DFT results

r²SCAN predicts that In5P3As2 (space group I-4m2) has a cell length a of 4.236 Å, a lattice parameter c of 29.90 Å, a crystal density of 5.057 g/cm³ and a mean NN distance of 2.581 Å.

BEEF-vdW predicts that Sr2SnS4 (space group Ama2) has a calculated energy band gap of 2.54 eV.

GGA-PBEsol gives HfNbO₄ (space group I4̄m2) a bulk modulus B_0 of 178 GPa.

PET-MAD-S 1.6+D3(BJ) (machine-learned potential) predicts that InGa₄BSb₆ (space group P3m1) has an E_form of -0.02 eV atom⁻¹.

GGA-PBEsol predicts that B1 zirconium mononitride (+3% uniaxial deformation along [111], cell otherwise fixed) has a calculated energy band gap of 0.00 eV. Experiment gives unstrained ZrN (Fm-3m) a band gap of 0 eV (a metal, no gap).

PET-OMat-S (machine-learned potential) predicts that CsYSTe (space group R3m) has a stiffness matrix element C44 of 19.43 GPa, a Poisson's ratio ν_H in the Hill approximation of 0.249, a longitudinal wave velocity of the polycrystalline aggregate of 3.577 km s⁻¹, a polycrystalline shear wave velocity of 2.067 km s⁻¹ and an elastic Debye temperature θ_D of 210.1 K.

r²SCAN gives ordered Cs₀.₇₅Rb₀.₂₅HPo (space group Imm2) a mean interatomic distance between cesium and its 4 nearest neighbouring atoms of 3.371 Å.

r²SCAN gives CsSnGaF₆ (space group P1) (remark: doubtful: this method may have relaxed the cell to another structure than the given one) a lowest zone-center optical phonon frequency (negative if imaginary) of 27.48 cm^-1.

GGA-PBEsol predicts that Ge₃C (space group P3m1) (biaxially strained by -0.8% in the (101̄0) plane) has a total EPC strength λ of 0.535 and an electronic mean free path ℓ at room temperature of 5.657 nm.

GGA-PBEsol gives LaNiGa (space group P-6m2) a volume per atom of 20.5 Å³/atom. Experimentally, LaNiGa (P21/c) has a volume of 20.64 Å³/atom (diffraction).

SevenNet-0 (machine-learned potential) gives YSc2GaN4 (space group Pm) a bulk modulus B_0 of 124 GPa.

GGA-PBEsol gives ordered BaPdSi₀.₅Ge₂.₅ (space group Amm2) a cell length a of 6.384 Å, a unit cell dimension b of 6.395 Å, a lattice parameter c of 10.18 Å, a crystal density of 7.022 g/cm³, a mean NN distance of 2.678 Å and a smallest first-neighbour distance of palladium of 2.464 Å.

optB88-vdW predicts that cobalt monoboride (space group P6₃/mmc) has a calculated energy band gap of 0.00 eV. When CoB (Pnma) is measured, the band gap is 0 eV (a metal, no gap).

r2SCAN+D3(BJ)-ATM predicts that Ca2SiAl (space group Cmcm) has an E_form of -0.41 eV atom⁻¹.

PET-OMAD-S (machine-learned potential) predicts that HgCd2S2Se (space group Imm2) has a lowest zone-center optical phonon frequency (negative if imaginary) of 27.19 cm^-1.

SevenNet-0 (machine-learned potential) predicts that silver gallium diselenide (space group C2) has a volume per atom of 25.8 Å³/atom. Experiment gives AgGaSe2 (I-42d) a volume of 24.26 Å³/atom (diffraction).